Computed values

Formula & Space group & System & experiment & Functional & Remark & Electron affinity by DD-RSH-CAM [eV] & Ionisation energy by DD-RSH-CAM at the most stable face [eV] \\
\hline
zinc-blende gallium arsenide(110) surface & F-43m, cubic & - & electron affinity 4.07 eV (single crystal, (110) face, photoelectric threshold minus gap), ionisation energy 5.4 eV (single crystal, (110) face, cleaved surface, photoelectric yield spectra) & DD-RSH-CAM, as a correction to r2SCAN+rVV10 & - & 3.67 & 5.29 \\
tetragonal Ba3Ga2O6(001) surface & I4/mmm, tetragonal & - & - & DD-RSH-CAM, as a correction to r2SCAN & - & 1.64 & 5.38 \\
monoclinic Sr2Pb3O8(31-1) surface & C2/m, monoclinic & - & - & DD-RSH-CAM, as a correction to r2SCAN & about 2.6 eV less on a face of like energy & 4.40 & 8.07 \\
orthorhombic MgGeN2 & Pna21 & (010) surface & - & DD-RSH-CAM, as a correction to r2SCAN+rVV10 & - & 2.01 & 6.90 \\
tetragonal Sr3Ga2O6(001) surface & I4/mmm, tetragonal & - & - & DD-RSH-CAM, as a correction to r2SCAN & - & 1.68 & 6.01 \\
orthorhombic BeGeN2(010) surface & Pna2_1, orthorhombic & - & - & DD-RSH-CAM, as a correction to r2SCAN & - & 1.52 & 7.27 \\
tetragonal ZnBeSi2N4(110) surface & I-4, tetragonal & - & - & DD-RSH-CAM, as a correction to r2SCAN+rVV10 & from the mean of two faces 0.9 eV apart & 2.08 & 7.68 \\
wurtzite lithium bromide(10-10) surface & - & - & - & DD-RSH-CAM, as a correction to r2SCAN+rVV10 & - & 0.84 & 9.17 \\
tetragonal barium tetrafluorostannate(001) surface & - & - & - & DD-RSH-CAM, as a correction to r2SCAN+rVV10 & - & 1.35 & 7.33 \\
tetragonal Mg2SeS(100) surface & P-4m2, tetragonal & - & - & DD-RSH-CAM, as a correction to r2SCAN & from the mean of two faces 0.5 eV apart & 2.76 & 7.54 \\
CuAu-type InGaAs2(100) surface & - & - & - & DD-RSH-CAM, as a correction to r2SCAN+rVV10 & - & 4.35 & 5.15 \\
chalcopyrite silver gallium telluride(110) surface & - & - & - & DD-RSH-CAM, as a correction to r2SCAN+rVV10 & - & 3.98 & 5.51 \\
tetragonal Ba3In2O6(001) surface & I4/mmm, tetragonal & - & - & DD-RSH-CAM, as a correction to r2SCAN & - & 2.47 & 5.63 \\
wurtzite CdS & P63mc & (10-10) surface & CdS (P63mc): electron affinity 4.5 eV (n-type), ionisation energy 7.26 eV (photoemission) & DD-RSH-CAM, as a correction to r2SCAN+rVV10 & - & 4.25 & 7.12 \\
Ga3BN4 & Cm & (010) surface & - & DD-RSH-CAM, as a correction to r2SCAN+rVV10 & - & 2.07 & 6.14 \\
rhombohedral magnesium cyanamide(01-12) surface & R-3m, rhombohedral & - & - & DD-RSH-CAM, as a correction to r2SCAN & - & 0.23 & 7.05 \\